DFT results

At the vdW-DF3-opt2 level, MoSn2S5Se (P3m1) shows a theoretical Eg of 0.00 eV.
At the GGA-PBEsol level, Ba4Bi2S (I4/mmm) shows a hole effective mass mh* harmonically averaged over directions of 0.423 m₀.
According to r2SCANh, GaScN2 (P-3m1) has a theoretical Eg^dir of 3.052 eV.
In experiments on Ti2Ni (Fd-3m), the volume is 15.11 Å³/atom (diffraction). According to HSE06 hybrid DFT, Ti2Ni (I4/mcm) has a mean atomic volume of 14.6 Å³/atom.
According to r2SCAN meta-GGA, Ta2GaC MAX phase ((0001) biaxial strain, ε = -2%) has a strain perpendicular to the (0001) plane of 1.835 %.
At the HSE06 hybrid DFT level, Na4TeO5 (I4) shows a theoretical Eg of 3.58 eV.
According to r2SCAN meta-GGA, MgLa3O (Pmmm) has a mean atomic volume of 27.5 Å³/atom.
According to PET-OMat-S (machine-learned potential), Hf3FeCu (Fmmm) has a minimum optical phonon frequency ω_min at the Γ point (imaginary modes negative) of 54.43 cm^-1.
At the HSEsol+SOC level, NiTi2Te4 (C2/m) shows a N(E) within ~0.2 eV of EF of 0.284 states/eV per atom.
At the GGA-PBEsol level, Ba2SrHf3O9 (P4/mmm) (remark: doubtful) shows a hole effective mass mh* harmonically averaged over directions of 1.262 m₀.
At the WC level, a nanosheet of AlSe (isotropic in-plane strain of -1%) shows a theoretical Eg^dir of 2.593 eV.
According to r2SCAN meta-GGA, In2BiAs (P-4m2) (using the In2BiSb cell parameters) has a C44 of 23.10 GPa, a VRH Poisson's ratio of 0.210, a longitudinal sound speed in the polycrystalline material of 2.987 km/s, a speed of sound (shear waves, polycrystal) of 1.809 km/s and a Debye temperature ΘD from the average sound velocity of 178.8 K.
According to evGW0@r2SCAN, In2Ga3Al3N8 (P3m1) has a theoretical Eg of 2.32 eV.
At the HSE12+SOC level, HfNb3In2 (P1) (-3% biaxial strain in the (001) plane) shows a N(E) within ~0.4 eV of EF of 0.477 states/eV per atom.
According to HISS, C8H18N2O4 (C2/m) has a me* of 1.93 m₀.
According to r2SCAN meta-GGA, Li2ZnTi3O8 (P213) ((001) plane strained biaxially by +1.6%, remaining dimensions unchanged) (remark: without LO-TO splitting) has an ω_max(Γ) of 720 cm^-1.